First-principles data

RuNiAl2, (110)-oriented film, thickness ~10 Å, Si replacing the outermost Al atoms | PBEsol | electron work function: 4.97 eV
RhNi2Al3 [No. 12], (001) surface, 12.4 Å thick film | PBEsol | electron work function: 4.87 eV
hexagonal close-packed technetium, (10-10) surface, 9.4 Å thick film | PBE | electron work function: 4.51 eV; vs measured: Tc (P63/mmc): work function = 4.88 eV (polycrystal)
fcc gold, (111) surface, 21.6 Å thick film | LDA | electron work function: 5.61 eV; vs measured: work function = 5.31 eV ((111) face)
ordered W0.5Mo0.5Se2, phosphorus dopant on a selenium site (PSe) (next to 2 Mo and 1 W) in a sheet, substituted fraction x = 1/24 | WC (remark: doubtful) | electron work function: 5.44 eV
Cu3Sn [No. 194], (0001) surface, 8.5 Å thick film | PBEsol | electron work function: 4.54 eV
elemental antimony, (0001)-oriented film, thickness ~7 Å, As replacing the outermost Sb atoms | revPBE (remark: doubtful) | electron work function: 4.67 eV
D022 vanadium trialuminide [No. 139], (100) surface, 5.7 Å thick film | PBE | electron work function: 4.41 eV
MnNi2Si, (110)-oriented film, thickness ~8 Å, V replacing the outermost Mn atoms | PBE | electron work function: 4.60 eV
CuZnSn [Fmmm], (110) surface, 4.5 Å film | PBEsol | electron work function: 4.47 eV
AlB2-type scandium diboride, (11-20) surface, 4.7 Å thick film | LDA | electron work function: 3.94 eV; vs measured: work function = 5 eV (single crystal, (11-20) face, synchrotron X-ray photoemission)
Nb3VS4Se4, 2D sheet | HSE03 (remark: doubtful: this k-mesh is coarse for a metal) | electron work function: 5.71 eV
carbon, phosphorus at a substitutional site (PC) in a sheet, x_P = 2.08% | r2SCAN (remark: doubtful) | electron work function: 4.28 eV
B2 ScRu, (110) surface, 9.1 Å thick film | PBEsol | electron work function: 3.65 eV
Ba2IrO4 [No. 139], (001) surface, 19.6 Å thick film | optB88-vdW | electron work function: 2.09 eV
indium metal, (100)-oriented film, thickness ~8 Å, Al replacing the outermost In atoms | PBEsol | electron work function: 4.13 eV